[HSE] BaCuScS3 [Cmcm], temperature: 300: lattice thermal conductivity (LTC) along the highest-LTC direction, HSE06-BTE, 300 K = 4.08 W/m·K, direction-averaged LTC in the isotopically pure limit at 300 K (phonon BTE at the HSE06 level) = 2.90 W/m·K, relative weight of the four-phonon channel in the scattering of phonons that carry heat, from HSE06-based Boltzmann transport at 300 K = 9.8 %, phonon mean free path at which the normalized cumulative κL reaches 0.5 (BTE with HSE06, T = 300 K) = 15.0 nm, κ_lat (a axis, 300 K, HSE06 BTE) = 4.08 W/m·K, lattice thermal conductivity κb at 300 K from HSE06 BTE calculations = 2.14 W/m·K
[at 0 K, r²SCAN+rVV10] Sr(SH)I [P63mc]: maximum rij^S = 4.10 pm/V, largest n³r at constant strain = 24.9 pm/V, maximum clamped electro-optic figure of merit n³r/ε (ε along the field) = 3.64 pm/V
[r²SCAN] BaPdGe2 [Pmmn], (001) surface: E_surf = 0.5 J m-2
[HSE] Sr3Ge2As4 [P21/c]: minimum direct CB1–CB2 splitting near the CBM (HSE06, up to 5 eV) = 0.00 eV
[r²SCAN+rVV10] fcc Sn: heat of formation = 0.2 eV atom⁻¹ [measured: Sn (grey, Fd-3m): formation enthalpy -2.09 kJ/mol, or -0.0217 eV/atom (298 K, relative to white Sn)]
[rev-vdW-DF2] Ba2InO [Cmcm]: heat of formation = -1.5 eV atom⁻¹
[GGA-PBEsol] Ag4SiO4 [P42/n], (101) surface: E_surf = 0.6 J m-2
[r²SCAN] Heusler YCu2In [Fm-3m]: average volume per atom = 18 Å^3/atom [measured: volume 17.98 Å³/atom (diffraction)]
[a model fitted to full electron-phonon transport (PBEsol, on bands fitted to HSE06's)] BaHo2PdO5 [P4/mbm]: peak directionally averaged thermoelectric power factor for electrons, predicted by a model fit to full matrix elements = 2.4 μW/(cm K²)
[at 0 K, r²SCAN] AsHS2 [Cc]: maximum rij^S = 6.11 pm/V, max. n³r^S/ε (ε parallel to the field) = 11.67 pm/V, maximum clamped electro-optic figure of merit n³r = 90.2 pm/V
[r²SCAN] BaBS3 [P1], (111) surface (remark: may be polar): E_surf = 0.4 J m-2
[r²SCAN with independent particles and HSE06's gap, at 589 nm] Pr2O2Te [I4/mmm], gap: HSE06, wavelength: 589, thickness: 500 (remark: 4f levels left out): refractive index at 589 nm (for photon energies below the direct gap) = 2.65, optical birefringence at λ = 589 nm (provided ħω is below the direct bandgap) = 0.269
[r²SCAN] Hf2FeAl3 [R-3m]: max. atomic moment = 2.47 Bohr magnetons, net magnetization = 0.22 T, unsigned degree of spin polarisation at EF = 7 %, energy change from FM to the most stable non-FM ordering = 23 meV per magnetic atom
[r²SCAN] Cd3Te2S [Cc], temperature: 300: c-axis lattice thermal conductivity at 300 K from the Boltzmann transport equation with r2SCAN = 3.87 W/m·K
[r²SCAN] Ta4Ni2N [Fd-3m]: heat of formation = -0.7 eV atom⁻¹
[r²SCAN+U] BaMgScF7 [P21/c]: heat of formation = -4.1 eV atom⁻¹
[r²SCAN] La4Ge2I3 [P-3m1]: r2SCAN-calculated λ × mean-squared phonon energy = 45 meV², ω_log (r2SCAN) = 11.1 meV
[HSE] HfS3 [P21/m]: calculated bandgap energy = 1.9 eV [measured: band gap 2.45 eV (monoclinic P2_1/m, single crystal, UV-VIS absorption)]
[r²SCAN] Y2NiGaGe5 [Amm2]: relative spread of the superconducting gap over the Fermi surface (r2SCAN, with any SOC correction) = 65 %, λL (clean limit) = 59 nm, intrinsic coherence length ξ0 (r²SCAN, SOC-corrected where applicable) = 223 nm, electron–phonon coupling constant times mean square phonon energy (r2SCAN, including any spin–orbit correction) = 148 meV², logarithmic moment ω_log of the Eliashberg spectral function at the r2SCAN level, after any spin-orbit correction = 13.2 meV
[a fit to the RPA's screening (on r²SCAN's bands)] Ga2Ge4O11 [P-1]: inverse range of the dielectric screening = 1.33 Å⁻¹
[r²SCAN] MnCoP [Pnma]: principal plasma energy ratio ħω_p,mid/ħω_p,max = 0.97, solar absorption efficiency of a flat surface = 46 %, T_vis (daylight, 10 nm thick film) = 21 %, plasmonic quality factor −ε1/ε2 at 633 nm = 0.00, reflectivity at 633 nm = 51 %, variation of reflectance R with polarisation at 633 nm = 15 points
[Boltzmann equation in r²SCAN+U] Mn5O8 [C2/m]: coherence fraction κC/κL at 300 K (r2SCAN+U, BTE) = 2.39 %, mean fractional linewidth ⟨Γ/ω⟩ at T = 300 K from the r2SCAN+U phonon Boltzmann equation = 1.02 %
[r²SCAN] HfPt4Zn3 [Pmma]: modulus of elasticity in shear = 67 GPa, elastic modulus (E) = 180 GPa
[r²SCAN] Hf4ZrC4 [P-1]: heat of formation = -1.0 eV atom⁻¹
[r²SCAN, Reuss's bound at 300 K] Sc3AlSi2 [Cmcm]: BR (300 K, r2SCAN) = 90.9 GPa
[Meep, on r²SCAN+U with the gap of HSE06] LiMnVO4 [Cmcm], gap: HSE06, wavelength: 234, period: 94, width: 28, height: 142: extinction ratio of the wire grid at 234 nm = 24.4 dB, 234 nm transmittance as a wire-grid polarizer = 50 %
[r²SCAN+rVV10] 1T-SnSe2 [P-3m1]: average volume per atom = 26 Å^3/atom [measured: volume 25.74 Å³/atom (diffraction)]
[the Bethe-Salpeter equation for an X-ray absorption spectrum (on r²SCAN's bands)] AgBF4 [Pnma] (remark: at one of F's 3 sites): BSE-calculated cross-section σ at the first peak of the fluorine K-edge NEXAFS spectrum = 0.85 Mb
[r²SCAN] Fe13Ge3 [Pm-3m]: max. atomic moment = 2.89 Bohr magnetons, net magnetization = 2.02 T, unsigned degree of spin polarisation at EF = 48 %, energy change from FM to the most stable non-FM ordering = 101 meV per magnetic atom
[HSE] LiMgAlMo3O12 [P-1]: calculated bandgap energy = 5.3 eV
[r²SCAN] Cr6O11 [P-1], (103) surface: work function = 5.7 eV
[r²SCAN] La2Ni5B4 [C2/m]: modulus of elasticity in shear = 69 GPa, elastic modulus (E) = 180 GPa